r²SCAN predicts that Na6CoO4 (P42/nmc, No. 137) has a net magnetic moment μ of 0.27 μ_B/atom.

GGA-PBEsol gives Pt10GaAlP2 (Pmmm) (+3% uniaxial strain along [100], other dimensions held) an average nearest-neighbor distance of 2.535 Å, a distance from phosphorus to the closest atom in its first coordination shell of 2.420 Å and a maximum distance from P to its first-shell neighbors of 2.480 Å.

GGA-PBE predicts that Cs5Sr2As3 (I4/mmm, No. 139) has a ΔEf of -0.53 eV/atom.

SevenNet-0 (machine-learned potential) predicts that Fe2CoNi (P4/mmm, No. 123) has a V/N of 11.5 A^3/atom.

MACE-MPA-0 (machine-learned potential) gives Sr3Ti2HfO9 (P4/mmm, No. 123) a ΔEf of -3.36 eV/atom.

MACE-MPA-0 (machine-learned potential) gives MnPtBi (P42/mmc, No. 131) a G_Hill of 24.73 GPa, a polycrystalline Young's modulus (Hill) of 67.71 GPa, an elastic tensor component C11 of 120.1 GPa, an elastic tensor component C12 of 61.81 GPa, an elastic tensor component C13 of 65.42 GPa and an elastic tensor component C33 of 155.2 GPa.

MACE-MPA-0 (machine-learned potential) gives HfTaSi2 (Pmmn, No. 59) (remark: without LO-TO splitting) a highest phonon wavenumber at q = 0 (without LO–TO splitting) of 383 cm^-1.

GGA-PBEsol gives CaSO4 (F-43m) (+0.5% uniaxial strain along [001]) a V/N of 25.2 A^3/atom. Measurements on unstrained CaSO4 (Cmcm) find a volume of 12.76 Å³/atom (diffraction).

GGA-PBE predicts that Ga5AlAs6 (P3m1, No. 156) has a ΔEf of -0.36 eV/atom.

BLYP predicts that Sn2GeSeTe2 (P-3m1, No. 164) (biaxially strained by +0.8% in the (0001) plane) has a V/N of 32.3 A^3/atom.

GGA-PBEsol gives TiTaO4 (Cmmm) (+0.5% biaxial strain in the (100) plane) a net magnetic moment μ of 0.11 μ_B/atom.

r²SCAN gives LuAl3O6 (R3) (+1.6% uniaxial strain along [1-100]) a conduction-band effective mass of 0.39 m_0.

PBE+D3(BJ) gives Mo4SSe7 (Pm) (+2.4% uniaxial strain along [100], other dimensions held) a computed VBM–CBM gap of 0.68 eV.

optB88-vdW predicts that LiCuO2 (C2/m, No. 12) (pressure: 2.5 GPa) has a V/N of 9.3 A^3/atom.

rev-vdW-DF2 gives Fe3CoTe4 (P-4m2, No. 115) a V/N of 21.3 A^3/atom.

PBE+D3(BJ) gives SiSSe (P3m1, No. 156) an ε(0) of 13.6.